Calculated properties

crystal, symmetry, theory, V/N [Å³ per atom], experiment
Br₂ITl, "R3̄m, rhombohedral", r2SCAN+rVV10, 33.7, -
HNa₃O, "Pm3̄m, cubic", r2SCAN, 17.3, -
BaCaP, Pnma, LDA, 33.4, -
La2Pt2Al, Immm, r2SCAN, 23.1, -
K2Ti4O9, C2/m, r2SCAN, 13.3, -
AgIPo, "P4/nmm, tetragonal", r2SCAN+rVV10, 36.6, -
CoAsS, Pca21, r2SCAN, 14.3, volume 14.49 Å³/atom (diffraction)
Br₂I₂Pt, "Cmmm, orthorhombic", rev-vdW-DF2, 29.9, -
K₂NiP₂, "Cmcm, orthorhombic", r2SCAN+rVV10, 23.8, volume 24.76 Å³/atom (diffraction)
HgO₄Si₂, "Imma, orthorhombic", PBE, 16.8, -
Ca₃Ga₂O₁₂Ti₃, "Ia3̄d, cubic", r2SCAN, 12.1, -
GePoTi, "P4/nmm, tetragonal", r2SCAN+rVV10, 22.5, -
TlTaBr5Cl3, P-1, r2SCAN+rVV10, 29.2, -
ScCN₂H(CN₂), "Cm, monoclinic", r2SCAN, 12.2, -
Ag₂As₂Th, "R3̄m, rhombohedral", HSE06, 22.4, -
BaMgS4, P4/nbm, r2SCAN, 22.1, -
TlBa2BiS4, C2/m, r2SCAN+rVV10, 30.4, -
ScTaO4, I41md, PBEsol, 11.8, -
ScTiO3, Pnma, r2SCAN+U, 10.7, -
BiBr₃La₂O₃, "P2₁/m, monoclinic", r2SCAN+D4, 21.6, -
AsCdCs, "P2₁3, cubic", PBE, 35.4, -
MgP₄SrZn₄, "P2/m, monoclinic", r2SCAN, 19.0, -
CaCuP, "P6₃/mmc, hexagonal", r2SCAN+rVV10, 18.1, -
AlH₆Sc, "R3̄, rhombohedral", r2SCAN, 9.6, -
FNbO₃Ra, "Cmc2₁, orthorhombic", r2SCAN, 16.4, -
CsBF4, F-43m, r2SCAN, 18.7, CsBF4 (Pnma): volume 18.12 Å³/atom (diffraction)
P₂Sn₂Sr, "R3̄m, rhombohedral", HSE06, 26.1, -
S₂Zr₃, "P6̄2m, hexagonal", r2SCAN, 20.0, -
AlBaF₅, "P2₁2₁2₁, orthorhombic", r2SCAN, 13.4, volume 13.55 Å³/atom (diffraction)
In₂Pd₂Sr, "P4/nmm, tetragonal", PBEsol, 23.0, -
Bi₂CsSc₃Te₂, "P3m1, trigonal", PBEsol, 30.2, -
MgGa2Te4, I-4, r2SCAN, 32.7, -